Simulation summary

Zn2Ti3O8 (zinc titanium oxide) (space group P4332) | HSE06 | calculated bandgap energy: 4.49 eV
K2NaInSb2 (potassium sodium indium antimonide) (space group Ibam) | DD-r2SCANH with spin-orbit coupling | calculated bandgap energy: 1.27 eV
NaMg2GaTe4 (sodium magnesium gallium telluride) (space group Pmn21) | an optimally tuned hybrid with spin-orbit coupling | calculated bandgap energy: 3.20 eV
WFe6Ga2 intermetallic (space group P-31m) | r2SCAN | calculated bandgap energy: 0.00 eV
Ag8In8SbTe7S7I (space group P1) | HSEsol | calculated bandgap energy: 0.69 eV
Nd3MgAlS7 (space group P63) | DD-r2SCANH (remark: 4f levels left out) | calculated bandgap energy: 3.89 eV
MgO2 (space group Pa-3) | HSE06 | calculated bandgap energy: 6.35 eV; vs experiment: MgO2 (Pa-3): optical gap 4.41 eV (nanostructure, UV-Vis absorption)
Al8Be4Mg4LaSrBaCsN16 (space group I-4) | r2SCAN | calculated bandgap energy: 2.89 eV
LiNa2CN2 (space group P4/nmm) | HSE06 | calculated bandgap energy: 0.00 eV
hexagonal Bi2Ge2Te5 (space group P-3m1) | r2SCAN+rVV10 | calculated bandgap energy: 0.74 eV
Ag15Al7Cm[BO3(OH)](BO4)7 (space group P1) | r2SCAN | calculated bandgap energy: 1.24 eV
LaSrAsTe (space group R3m) | HSE06+D3 | calculated bandgap energy: 1.20 eV
CdBe3Se4 (cadmium beryllium selenide) (space group Pna21) | r2SCAN+rVV10 | calculated bandgap energy: 3.21 eV
MnGeO3 (space group I41/a) | HSE06 | calculated bandgap energy: 2.60 eV
Bi3SbS6 (space group Pm) | G0W0 with spin-orbit coupling | calculated bandgap energy: 1.26 eV
Bi2Si4O11 (space group P2/c) | HSE06 | calculated bandgap energy: 5.21 eV
Ag6Ta5TeF36 (space group Pm) | HSE06 | calculated bandgap energy: 2.79 eV
Be2SiO4 (space group I-42d) | HSE06 | calculated bandgap energy: 8.03 eV; vs experiment: Be2SiO4 (R-3): band gap 8.5 eV (single crystal, 300 K, estimate from VUV reflection and luminescence excitation spectra)
PbSn2O6 (space group P42/mnm) | HSE06 | calculated bandgap energy: 1.69 eV
La12Bi3PdSe8 (lanthanum bismuth palladium selenide) (space group C2/m) | r2SCAN+rVV10 | calculated bandgap energy: 0.00 eV
TlPt4Pd2Mg4Li (space group P4/nmm) | r2SCAN | calculated bandgap energy: 0.00 eV
La5Al3Ti3O18 (lanthanum aluminum titanium oxide) (space group P-1) | HSE06 | calculated bandgap energy: 4.69 eV
Sn2O3 (tin oxide) (space group Iba2) | HSE06 | calculated bandgap energy: 2.30 eV
Ti2WO (titanium tungsten oxide) (space group P4/nmm) | r2SCAN | calculated bandgap energy: 0.00 eV
Li3LaN2 (space group I-42d) | HSE06 | calculated bandgap energy: 2.67 eV
Ga5Zn6SbSe16 (space group P-4) | HSE06 | calculated bandgap energy: 0.81 eV
AlSBr (space group Pmmn) | HSE06 | calculated bandgap energy: 2.91 eV
InSBr (space group R3m) | HSE06+D3 | calculated bandgap energy: 2.29 eV
BaSrMg2Ta2N6 (space group Pmmn) | HSE06 | calculated bandgap energy: 2.34 eV
Mg38GeO40 (space group Cmmm) | HSE06 | calculated bandgap energy: 5.66 eV
YAgO2 (yttrium silver oxide) (space group R-3m) | an optimally tuned hybrid with spin-orbit coupling | calculated bandgap energy: 4.37 eV
Ta8CsB2Te8 (space group P4/m) | r2SCAN | calculated bandgap energy: 0.00 eV